Simulation summary

| formula | symmetry | system | theory | remark | result | experiment |
|---|---|---|---|---|---|---|
| wurtzite InAs | P63mc, No. 186 | - | PBEsol | - | calculated density 5.587 g/cm^3; avg. NN distance r_NN 2.634 angstrom; a-axis length 4.296 angstrom; length of lattice vector c 7.058 angstrom; avg. NN distance at the As site (4 neighbors) 2.636 angstrom | a = 4.274 Å (wurtzite); InAs (F-43m): density = 5.67 g/cm³ |
| anatase-type ZrO2 | I41/amd | - | r2SCAN | - | average volume per atom 14.4 Å³ per atom | ZrO2 (P21/c): volume = 11.74 Å³/atom (diffraction) |
| IrNi5Cu2Al8 | Cmmm | - | PBEsol | - | a-axis length 5.827 angstrom; b 8.213 angstrom; length of lattice vector c 8.199 angstrom; calculated density 7.013 g/cm^3; avg. NN distance r_NN 2.497 angstrom | - |
| Pb2ZrSnO6 | Amm2, No. 38 | - | HSE06@PBE | - | calculated minimum direct band gap 3.401 eV | - |
| NiCuIn | P3m1, No. 156 | - | SevenNet-0 (machine-learned potential) | - | G_H 17.08 GPa; Young's modulus (Voigt–Reuss–Hill average) 48.95 GPa; C11 125.4 GPa; C12 116.7 GPa; C13 112.7 GPa; C33 175.5 GPa | - |
| Sn2SSe | Amm2, No. 38 | - | rVV10 | - | average volume per atom 26.8 Å³ per atom | - |
| W2S3Se | - | two-dimensional (2D) nanosheet, uniaxial strain ε_xx = +2%, x ∥ shortest lattice vector | LDA | doubtful | conduction band minimum below the vacuum level 3.84 eV | - |
| Th3Al2 | P4/mbm, No. 127 | - | PET-MAD-S 1.6 (machine-learned potential) | - | lowest optical phonon frequency at Γ (imaginary shown as negative) 47.32 cm-1 | - |
| KCu3O2 | R-3m, No. 166 | - | PBEsol | doubtful | length of lattice vector c 9.018 angstrom; avg. NN distance at the K site (2 neighbors) 2.568 angstrom | - |
| SnSi2O6 | C2, No. 5 | +1.2% (100) biaxial strain | revPBE+D3(BJ) | - | CBM effective mass 0.59 m₀ | - |
| NbV2In | Ama2, No. 40 | -1.5% (001) biaxial strain | PET-OMat-S (machine-learned potential) | - | average volume per atom 16.5 Å³ per atom | - |
| stishovite (SiO2) | P42/mnm, No. 136 | shear strain of +2.4% between the [001] and [100] directions | PBE | - | energy difference ΔE with respect to the unstrained lattice 3.315 meV atom⁻¹; shear stress τ 5.490 GPa | - |
| HfZr3O8 | P-4m2, No. 115 | +3% (001) biaxial strain | PBE | - | strain perpendicular to the (001) plane -1.026 % | - |
| Hf2ZrTiSi4 | Pm | - | PET-MAD-S 1.6 (machine-learned potential) | - | G_H 91.17 GPa; Young's modulus (Voigt–Reuss–Hill average) 223.7 GPa | - |
| MnAs3O9 | P-1 | - | PBE+U | - | a-axis length 5.344 angstrom; b 7.609 angstrom; length of lattice vector c 10.74 angstrom | - |
| CdZnTe2 | Cm, No. 8 | - | r2SCAN | - | shortest Cd–neighbor distance in the first coordination shell 2.805 angstrom; longest Cd–X distance (X = first-shell neighbor) 2.841 angstrom | - |